PbAg2SiO4 [I-4] / r²SCAN / volume: 14.4 Å³ per atom
manganese ditelluride (MnTe2) [Cmce], -0.8% biaxial strain parallel to (001) / r2SCAN+rVV10 / volume: 26.8 Å³ per atom [measured: unstrained MnTe2 (Pa-3): volume = 27.89 Å³/atom (diffraction)]
Ga2AlAs3 [Cmc21], Cmc21 order with 33% unlike pairs / WC / computed band gap: 0.82 eV
Ag4C4N4Te3S [Pm], +4.5% biaxial strain parallel to (001) / HSE / onset of strong absorption (10 per μm): 3.365 eV / reflectance at 589 nm: 13.13 % / refractive index at 589 nm: 2.137 / refractive index at 193 nm: 1.535 / extinction coefficient at 193 nm: 1.250
BiSbSeTe2 [C2] / GGA-PBEsol / bulk modulus: 26 GPa
Co2Ru2WNb [Imm2] / r²SCAN / energy of formation: 0.06 eV per atom
ZnLi2GeS2Se2 [Fmm2] / r²SCAN (remark: doubtful) / mean electron mass: 0.37 electron masses
Ca3MgZn2N2Sb2 [Pm], on the lattice of Ca3MgZn2N2As2 / LDA / density of states within about 0.2 eV of the Fermi level: 0.126 states/eV per atom
LiZrCoPb [P4222] / r²SCAN / net moment: 0.22 μB per atom
AlCuNi [Imma], at a pressure of 6 GPa / EAM (force field) / volume: 13.1 Å³ per atom
Ir2Ag3Cu2 [C2/m] / MACE-MPA-0 (machine-learned potential) / energy of formation: 0.32 eV per atom
WMnZr10 [P-1] / HSE (remark: doubtful: it includes the strain energy of another functional's geometry) / energy of formation: 0.20 eV per atom